First-principles data

Within PBE, monoclinic MgCdZn4O6 [P2/m, monoclinic] ((001) in-plane biaxial strain of +1.6%) is found to have an energy relative to the unstrained cell of 4.887 meV/atom and a mean in-plane stress, positive in tension of 4.402 GPa. Cs2SnI6 [Fm-3m] was studied in r²SCAN, where its volume equals 46.1 Å³ per atom. Experiment gives Cs2SnI6 (Fm-3m) a volume of 43.67 Å³/atom (293 K, diffraction). Within AM05, rhombohedral Bi2RuFeO6 [R3, rhombohedral] (remark: doubtful: it includes the strain energy of another functional's geometry) is found to have a formation energy of -1.02 eV per atom. cubic S [Pm-3m, cubic] was studied in PBEsol, where its density of states within about 0.2 eV of the Fermi level equals 0.441 states/eV per atom and its mean Fermi velocity equals 15.13 10⁵ m/s. Within r²SCAN, SnPb5Ge6 [P-4m2] is found to have a formation energy of 0.22 eV per atom. orthorhombic GeSiCSn [Pmm2, orthorhombic] was studied in LAK, where its density of states within about 0.2 eV of the Fermi level equals 0.234 states/eV per atom and its mean Fermi velocity equals 8.901 10⁵ m/s. Within HSE06@PBE, orthorhombic K4PbI6 [Pbam, orthorhombic] (+1% strain applied along the [001] axis) is found to have a computed band gap of 3.82 eV. Within PET-OMAD-S (machine-learned potential), Ge9Si [R3m] is found to have a bulk modulus of 67 GPa. Mn2NbMoO8 [Pm] was studied in PET-OMat-S (machine-learned potential), where its lowest optical phonon at the zone centre (negative if imaginary) equals 39.43 cm⁻¹. Within r²SCAN, PbBiScTe4 [I-4m2] (on the lattice of PbBiGaTe4) is found to have a mean distance to the nearest neighbour of 2.992 Å and a mean distance from the Sc site to its 2 nearest neighbours of 2.906 Å. tetragonal Ta2VC3 [I4/mmm, tetragonal] ((001) in-plane biaxial strain of +1.5%) was studied in r²SCAN, where its volume equals 10.8 Å³ per atom. Within revTPSS, orthorhombic Pb3ZrTi2O9 [Pmm2, orthorhombic] is found to have a computed smallest direct gap of 2.442 eV. Within PBEsol, tetragonal NbTaCo2 [P4/mmm, tetragonal] is found to have a magnetic moment of 0.80 μB per atom. Within r²SCAN, GaAs [P63/mmc] (remark: doubtful: it includes the strain energy of another functional's geometry) is found to have a formation energy of -0.01 eV per atom. Measurements on GaAs (F-43m) find a formation enthalpy of -17 kcal/mol (298 K). Within PBE+D3, SiS2-type BeI2 (remark: doubtful) is found to have a hole mass (harmonic mean over directions) of 0.727 m_e. Within rev-vdW-DF2, monoclinic SnZnO2 [C2/m, monoclinic] is found to have a computed band gap of 0.36 eV.